Computed values

Compound & Symmetry & Method & Highest mode slope [cm-1/GPa] & Highest mode Gruneisen parameter & Least Gruneisen parameter of modes from 50 cm-1 & Bulk modulus [GPa] & experimental value \\
\hline
orthorhombic tetraindium tritelluride & Pnnm & r2SCAN+rVV10 & 5.3 & 0.76 & 0.0 & 30 & - \\
orthorhombic NbCoB$_2$ & Pnma & r²SCAN & 4.0 & 1.47 & 1.22 & 275 & - \\
tetragonal AgHg$_2$AlSe$_4$ & I$\bar{4}$2m & r2SCAN+rVV10 & 8.7 & 1.43 & -0.3 & 57 & - \\
tetragonal Al$_2$GeSe & I$\bar{4}$2d & r²SCAN & 6.3 & 1.00 & -1.4 & 63 & - \\
tetragonal Co$_3$GaAl$_2$ & P4/mmm & r²SCAN & 3.8 & 1.57 & 1.5 & 174 & - \\
orthorhombic MgCd$_2$S$_3$ & Imm2 & r²SCAN & 9.4 & 1.68 & -1.7 & 60 & - \\
VWO4 & Cmmm & r2SCAN+U & 4.2 & 1.23 & -3.9 & 238 & - \\
Bi2WO6 & Aea2 & r²SCAN & 7.7 & 0.54 & -1.9 & 69 & - \\
hexagonal InTaSe$_2$ & P$\bar{6}$m2 & r²SCAN & 4.2 & 0.74 & 0.45 & 49 & - \\
gadolinium orthoaluminate perovskite & Pnma & r²SCAN & 6.0 & 1.62 & -1.29 & 202 & bulk modulus 191 GPa (orthorhombic perovskite, single crystal, single-crystal XRD) \\
orthorhombic Ti$_4$N$_3$ & Cmmm & r²SCAN & 3.5 & 1.34 & 0.72 & 239 & - \\
cubic Mg$_3$NF$_3$ & Pm$\bar{3}$m & r²SCAN & 7.8 & 1.57 & -0.05 & 119 & - \\